First-principles data

formula & symmetry & system & method & result & measured \\
\hline
C$_{10}$H$_6$N$_4$O$_4$ & No. 69 & at a pressure of 1.5 GPa & r2SCAN+D3(BJ) & V/N 8.8 Å³ per atom & C10H6N4O4 (Fmmm) at ambient pressure: volume = 9.86 Å³/atom (293 K, diffraction) \\
HfRhIn$_5$ & No. 123 & - & LDA & 589 nm reflectivity 55.84 %; real refractive index (589 nm) 3.289; imaginary part of the refractive index at 589 nm 3.376; real refractive index (193 nm) 0.738; imaginary part of the refractive index at 193 nm 2.303 & - \\
NbSi$_2$C$_3$ & No. 156 & - & PBEsol & E$_f$ -0.06 eV per atom & - \\
Mo$_2$WCo$_3$AlGe$_2$ & No. 6 & - & PBEsol & average of the 15 shortest interatomic distances from the Mo site 2.844 Å & - \\
Ge$_2$Bi$_2$S$_5$ & No. 164 & - & rev-vdW-DF2 & optical absorption threshold at 10 per micron 1.435 eV; 589 nm reflectivity 55.12 %; real refractive index (589 nm) 5.925; imaginary part of the refractive index at 589 nm 2.201; real refractive index (193 nm) 0.863; imaginary part of the refractive index at 193 nm 1.531 & - \\
Al$_4$Ni$_3$Ag & No. 115 & - & r2SCAN-L & density of states within about 0.2 eV of the Fermi energy 0.346 states/eV per atom & - \\
Co$_2$IrNi$_3$Ga$_2$ & No. 115 & - & PBEsol & V/N 11.6 Å³ per atom & - \\
Hf$_3$Nb$_3$Ir$_2$ & No. 25 & - & r2SCAN+D3(BJ)-ATM+SOC & E$_f$ -0.51 eV per atom & - \\